crystal, symmetry, functional, result, measured
NbBO₄, "I4₁/amd, #141", HSE06 hybrid DFT, theoretical least direct gap 4.32 eV, -
SnIrZr, "F-43m, #216", r2SCAN meta-GGA, formation energy -0.82 eV per atom, -
"SiO2: α-quartz with 3 C added, structure af207e", -, r2SCAN meta-GGA, energy from the start -6.22 eV, -
Co₃DyB₂, "P6/mmm, #191", r2SCAN meta-GGA, density 9.37 g/cm³; energy above competing phases 26 meV/atom; states at Fermi level 0.35 per eV per atom, -
NaZnAs, F-43m, r2SCAN+rVV10, net magnetic moment 0.00 μB per atom, -
CN|Si4|CH3 at −2.5% strain with 22×10¹² electrons per cm², -, r2SCAN meta-GGA, Stark shift of the gap -38 meV; gate voltage -1.67 V; capacitance-equivalent thickness 1.74 nm, -
TaRbO₃, "P4mm, #99", r2SCAN meta-GGA, volume 16.2 Å³ per atom, TaRbO3 (C2/m): volume = 16.53 Å³/atom (diffraction)
Ni₂BiNaO₆, "P312, #149", r2SCAN meta-GGA, net magnetic moment 0.00 μB per atom, -